Calculated properties

| formula | symmetry | system | method | compression modulus [GPa] | measured |
|---|---|---|---|---|---|
| B2 rhodium aluminide | - | at 6 GPa | GGA-PBEsol | 240 | - |
| C3Hf2Ti | P-3m1, no. 164 | - | LDA | 267 | - |
| CaRh2Si2 | I4/mmm | - | PET-OMAD-S (machine-learned potential) | 125 | - |
| LaPbSn2 | P4/mmm, no. 123 | - | LDA | 66 | - |
| hcp osmium | - | at 3 GPa | GGA-PBEsol | 449 | Os (hcp, P63/mmc) at ambient pressure: bulk modulus = 373 GPa |
| CsCl-type AgCd | - | - | r²SCAN | 88 | - |
| F4K3Rb | Pm-3m, no. 221 | - | GGA-PBEsol | 33 | - |
| AuLi2Sn | F-43m, no. 216 | - | GGA-PBEsol | 66 | - |
| C2HfSi | P-4m2, no. 115 | - | PW91 | 167 | - |
| HfN2Ti | R3m, no. 160 | - | GGA-PBEsol | 206 | - |
| C4HfTa3 | P4/mmm, no. 123 | - | GGA-PBEsol | 320 | - |
| NaCl-type potassium iodide | - | - | GGA-PBEsol | 13 | bulk modulus = 11.51 GPa (295 K, isothermal) |
| copper (Cu) | - | at 4.5 GPa | PET-OMAD-S (machine-learned potential) | 174 | Cu (fcc, Fm-3m) at ambient pressure: bulk modulus = 137 GPa (298 K) |
| rock-salt PbSe | Fm-3m | - | GGA-PBEsol | 54 | bulk modulus = 47.7 GPa (cubic, from single-crystal elastic constants) |
| NaZn2 | Fd-3m, no. 227 | - | LDA | 50 | - |
| CdHgSe2 | P-4m2, no. 115 | - | LDA | 58 | - |
| zinc silicon nitride (ZnSiN2) | R3m, no. 160 | -4.5% biaxial strain in the (0001) plane | GGA-PBEsol | 238 | - |
| CdHgS2 | P3m1, no. 156 | - | PET-OMAD-S (machine-learned potential) | 59 | - |
| smithsonite (zinc carbonate) | - | at 10 GPa | PET-OMAD-S (machine-learned potential) | 178 | ZnCO3 (R-3c) at ambient pressure: bulk modulus = 124 GPa |
| AlRh4Zn3 | Im-3m, no. 229 | - | GGA-PBEsol | 204 | - |
| boron nitride (BN) | F-43m, no. 216 | - | GGA-PBEsol | 387 | bulk modulus = 398.6 GPa (c-BN) |
| AsGaPTl | R3m, no. 160 | - | LDA | 67 | - |
| Ca3F8Sr | Pm-3m, no. 221 | - | GGA-PBEsol | 84 | - |
| rock-salt magnesium selenide | - | +5.4% shear strain between [110] and [001] | GGA-PBEsol | 65 | MgSe (Fm-3m): bulk modulus = 62.8 GPa (powder, energy-dispersive X-ray diffraction under pressure) |